Simulation summary

According to r²SCAN, La4ZrN5 (space group I4) has a calculated energy gap of 0.0 eV.

According to r²SCAN, Au5Pt4 (space group I4/mmm, #139) has a mass density of 19.80 g/cm³, a decomposition energy (negative if stable) of 56 meV per atom, an E_coh per atom of 4.37 eV atom⁻¹ and a DOS at the Fermi level of 0.64 per eV per atom.

According to r2SCAN+U, BaCr2(P2O7)2 (space group P-1) (remark: without scattering by spins) has a κL along a at 600 K (BTE, r2SCAN+U) of 2.45 W m-1 K-1, a b-axis lattice thermal conductivity κl at T = 600 K from Boltzmann transport theory at the r²SCAN+U level of 2.38 W m-1 K-1, a phonon thermal conductivity in the c direction at 600 K from the BTE with r2SCAN+U force constants of 2.51 W m-1 K-1, a largest principal value of the r2SCAN+U BTE lattice thermal conductivity tensor at 600 K of 2.58 W m-1 K-1 and a r2SCAN+U BTE mean phonon thermal conductivity at 600 K neglecting phonon-isotope scattering of 2.45 W m-1 K-1.

According to r2SCAN with independent particles and HSE06's gap, orthorhombic GaNdO3 (gap: HSE06, wavelength: 589, thickness: 500) has a variation of the optical absorption onset with polarisation of 0.12 eV, an abs. coeff. (589 nm) of 0.00 per μm, a maximum theoretical power conversion efficiency (PCE) of a solar absorber layer 500 nm thick of 0.0 %, a high-frequency dielectric constant ε∞ in the independent-particle approximation of 4.13 and an Abbe number (νd) of 45.9. As measured, it has an electronic permittivity of 4.41 (along c, 295 K, infrared generalized ellipsometry).

According to r2SCAN with the gap of HSE06, with independent particles, Ca3O7Sn2 (space group Cmc2_1, #36) has an extinction coefficient k of the film at 248 nm of 0.12 and a real part of the film's complex refractive index at 248 nm of 2.22.

At the GGA-PBEsol level, B6Cr2V3 (space group Cmmm, #65) shows a total magnetic moment per atom of 0.0 μB/atom.

According to r2SCAN+rVV10, SSc4Se3 (space group R-3m, #166) has a total magnetic moment per atom of 0.0 μB/atom.

At the Boltzmann equation in r2SCAN, with Ga's mass set to 27 level, chalcopyrite CuGaTe2 (space group I-42d) (temperature: 300, mass of: Ga, mass: 27.0) shows an average lattice thermal conductivity at room temperature (BTE, r2SCAN) with the atomic mass of one element changed of 10.84 W m-1 K-1, a maximum directional κL at room temperature from the r2SCAN phonon Boltzmann transport equation with one element's mass modified of 11.06 W m-1 K-1, a lattice thermal conductivity along the least conductive direction at room temperature (BTE, r2SCAN, one element's atomic mass modified) of 10.40 W m-1 K-1, a ratio of maximum to minimum directional lattice thermal conductivity at room temperature from the Boltzmann transport equation with r2SCAN and an altered atomic mass for one element of 1.06, a κ_lat (avg., isotopically pure, 300 K, r2SCAN-BTE, mass of one element modified) of 11.19 W m-1 K-1 and a r²SCAN BTE mode-averaged phonon linewidth normalized by frequency at room temperature with mass substitution on one element of 0.96 %.

At the r²SCAN level, the (11-1) face of Nb2Si4V3 (space group P2_1/c, #14) shows a specific surface energy of 2.1 J/m^2.

According to HSE, SrIn12O19 (space group P63/mmc) has a calculated smallest direct band-gap energy Eg,dir of 1.88 eV and a calculated energy gap including spin-orbit interaction of 1.84 eV.

At the r²SCAN level, F6LiRbTi (space group P2_1/c, #14) shows a total magnetic moment per atom of 0.0 μB/atom.

According to r²SCAN, orthorhombic MgN2Si has a phononic thermal conductivity κph parallel to the crystallographic a axis at room temperature from the BTE at the r2SCAN level of 53.59 W m-1 K-1, a κ_lat,b (300 K, BTE, r2SCAN) of 60.82 W m-1 K-1, a phonon thermal conductivity along the c axis at room temperature from r2SCAN Boltzmann transport calculations of 60.26 W m-1 K-1, a phonon mean free path at 50% cumulative lattice thermal conductivity at room temperature (BTE, r2SCAN) of 215.4 nm, a direction-averaged phonon thermal conductivity of the isotopically pure crystal at room temperature from the Boltzmann transport equation with r2SCAN of 60.93 W m-1 K-1 and a r2SCAN BTE 4ph share of heat-carrying phonon scattering at room temperature of 2.1 %. Experiment gives it a thermal conductivity of 23 W/(m K) (polycrystal, 300 K) and a thermal conductivity of 23 W/(m K) (ceramic, 300 K).

At the r2SCAN+rVV10 level, AgGaMgTe3 (space group Cm, #8) shows a shear modulus μ of 14 GPa and a Young's modulus of 38 GPa.

According to r²SCAN, Ag2O8Sr5 (space group I4/mmm, #139) has a total magnetic moment per atom of 0.0 μB/atom.

According to HSE, Cu2BeSnSe4 (space group I-4) has a calculated energy gap of 1.2 eV.

According to r²SCAN, BiBrO2Pb (space group I4mm, #107) has a bulk modulus of 50 GPa. As measured, BiBrO2Pb (tetragonal Sillen X, I4/mmm) has a bulk modulus of 53 GPa (powder, 300 K, high-pressure synchrotron XRD).